| Compound | Space group | Case | Functional | Remark | Result | experiment |
|---|---|---|---|---|---|---|
| tetragonal CoPbS2 | #129 | - | PBEsol+DMFT | - | largest persistent d-electron local moment in the paramagnet 1.075 Bohr magnetons; largest instantaneous d-shell moment m_inst 1.654 Bohr magnetons; m*/m_band 3.396 | - |
| 4H-Ge | #194 | - | GFN1-xTB (tight binding) | - | K0 70 GPa | Ge (diamond, Fd-3m): bulk modulus 77.2 GPa (298 K) |
| ZrGa2-type Al2Ti | - | at 3 GPa | r2SCAN-L | - | average DOS within approximately ±0.2 eV of the Fermi level 0.421 states/eV per atom | - |
| rhombohedral CuPd6 | #148 | - | HSE06 | - | ΔEf -0.06 eV/atom | - |
| monoclinic AsLiSSe | #8 | - | MN12-SX | - | theoretical band gap 1.03 eV | - |
| tetragonal Ca2Ge3InIr4 | #115 | -3.6% uniaxial strain along [001] | OFR2 | - | theoretical band gap 0.00 eV | - |
| fcc Ar | - | at 1.5 GPa | vdW-DF3-opt1 | doubtful | directional harmonic mean hole mass ⟨1/mh*⟩⁻¹ 1.743 m0 | - |
| hexagonal AlTiZn | #194 | +2% uniaxial strain along [1-100] | LDA | - | strain energy Es 3.533 meV atom⁻¹; uniaxial normal stress (compression negative) 3.966 GPa | - |
| tetragonal Ge3Ru4Ta | #139 | - | GAM | - | cell volume per atom 14.2 Å³ per atom | - |
| Pb2SeS | P4/mmm | -0.75% biaxial strain in the (001) plane | r2SCAN | - | cell volume per atom 27.7 Å³ per atom | - |
| tetragonal FeNi4SnZn2 | #123 | on the lattice of FeIr4Zn2Sn | HSE06 | - | net magnetic moment μ 0.75 μB per atom | - |
| α-C2SiTi3 | - | at 3 GPa | PET-OMat-S (machine-learned potential) | - | cell volume per atom 11.9 Å³ per atom | C2SiTi3 (P63/mmc) at ambient pressure: volume 11.96 Å³/atom (diffraction) |